Computed values

Cu2S3Zr in #12
functional: PET-OMAD-S+D3(BJ) (machine-learned potential)
E_f: -0.98 eV atom⁻¹

HfSi2TaW2 in #42
functional: PBEsol
polycrystalline longitudinal sound velocity: 5.271 km/s
aggregate shear-wave velocity VS: 2.903 km/s
elastic Debye temperature θD: 386.9 K

AsCuSiTe in #160
functional: r²SCAN
length of lattice vector a: 4.038 angstrom
unit cell dimension c: 19.91 angstrom
density: 5.213 g/cc
average nearest-neighbor distance ⟨dNN⟩: 2.420 angstrom

diplatinum silicide in #225
functional: RPA@PBEsol
remark: doubtful: it includes the strain energy of another functional's geometry
E_f: -0.65 eV atom⁻¹
experiment: Pt2Si (I4/mmm): formation enthalpy = -213.4 kJ/mol, or -0.73719 eV/atom

Cl4MgRb2 in #139
functional: r²SCAN
mean electronic dielectric constant ε∞: 2.481
directionally averaged long-wavelength refractive index: 1.575
optical birefringence (extraordinary minus ordinary): -0.011

Al2Ga3NP4 in #160
functional: HSE06
theoretical band gap Eg: 0.33 eV

AlPd2Zn in #123
functional: PBEsol
remark: without LO-TO splitting
highest-frequency Γ mode without LO–TO splitting: 298 cm^-1

ordered In0.5Al0.5P in #160, +2% (11-20) biaxial strain
functional: M11
theoretical direct band gap: 6.644 eV
experiment: In0.5Al0.5P (alloy, F-43m): smallest direct gap = 2.61 eV (film, 6e+17 carriers per cm³, p-type cladding layer in laser structure, photoreflectance)

AlB2-type HfB2 in P6/mmm, +3% uniaxial strain along [11-20], other dimensions held
functional: MN12-SX
electronic density of states near the Fermi level (within about 0.2 eV): 0.086 states/eV per atom

ordered Na0.5Li0.5O in #187
functional: LDA
E_f: -1.27 eV atom⁻¹

A15 trimolybdenum silicide in #223
functional: HSE06
electronic density of states near the Fermi level (within about 0.4 eV): 0.404 states/eV per atom

aluminum arsenide, +1.5% [110] uniaxial strain
functional: GFN1-xTB (tight binding)
E_strain: 1.087 meV/atom
tension-positive uniaxial stress: 1.072 GPa

HfZr3Cu2 in P4mm
functional: r²SCAN
mean atomic volume: 19.1 Å³/atom

ordered Mg0.5Zn0.5Se in #166, -2% (0001) biaxial strain
functional: PBEsol
mean atomic volume: 18.8 Å³/atom

Y2N in R-3m
functional: r2SCAN+D3(BJ)
electronic density of states near the Fermi level (within about 0.2 eV): 0.885 states/eV per atom

lithium zinc arsenide in #129
functional: r2SCAN+rVV10
remark: doubtful
effective mass of electrons: 0.44 m_0

Ge2Si2VW in #38
functional: PET-OMat-S (machine-learned potential)
B0: 167 GPa

Al2BCHf4 in #164
functional: PBEsol
E_f: -0.54 eV atom⁻¹

Li6S2Se in #139
functional: PET-OMAD-S+D3(BJ) (machine-learned potential)
elastic stiffness constant C44: 35.43 GPa
VRH Poisson's ratio: 0.194
polycrystalline longitudinal sound velocity: 6.216 km/s
aggregate shear-wave velocity VS: 3.832 km/s
elastic Debye temperature θD: 511.7 K

BiCePd in #194, keeping the CePdSb lattice
functional: PBEsol
magnetic moment: 0.33 μB per atom

Al2STe2 in #109
functional: AM05
theoretical band gap Eg: 1.60 eV

GaPtRhZn in #47
functional: BLYP
mean atomic volume: 15.2 Å³/atom

N4NbTi2Zr in #160
functional: SOGGA
remark: doubtful: it includes the strain energy of another functional's geometry
E_f: -1.75 eV atom⁻¹

thallium hexafluoroarsenate in #148
functional: r2SCANh
theoretical band gap Eg: 6.20 eV

SrSc2TiO6 in P-3m1
functional: PET-OMat-S (machine-learned potential)
mean atomic volume: 13.3 Å³/atom

GaOSc3 in #47
functional: PBEsol
VRH Poisson's ratio: 0.314
polycrystalline longitudinal sound velocity: 5.894 km/s
aggregate shear-wave velocity VS: 3.070 km/s
elastic Debye temperature θD: 403.0 K

CoHf4Pd in #123
functional: HSE06
E_f: -0.44 eV atom⁻¹

AgNi2PdSn2 in #65
functional: r²SCAN
remark: without LO-TO splitting
highest-frequency Γ mode without LO–TO splitting: 245 cm^-1

AgGaRu in #47
functional: HSE06
remark: doubtful
average Fermi velocity: 7.103 10⁵ m/s

CaSSeY in #160
functional: MACE-MPA-0 (machine-learned potential)
elastic stiffness constant C44: 56.72 GPa
VRH Poisson's ratio: 0.233
polycrystalline longitudinal sound velocity: 5.388 km/s
aggregate shear-wave velocity VS: 3.180 km/s
elastic Debye temperature θD: 366.2 K

CsDyS2 in #194
functional: LDA+U+SOC
maximum atom-resolved spin moment: 4.820 μB
maximum absolute site-resolved orbital moment m_orb: 2.455 μB

rhombohedral antimony, +1% (11-20) biaxial strain
functional: SevenNet-l3i5 (machine-learned potential)
mean atomic volume: 32.5 Å³/atom
experiment: unstrained Sb (R-3m): volume = 29.99 Å³/atom (78 K, diffraction)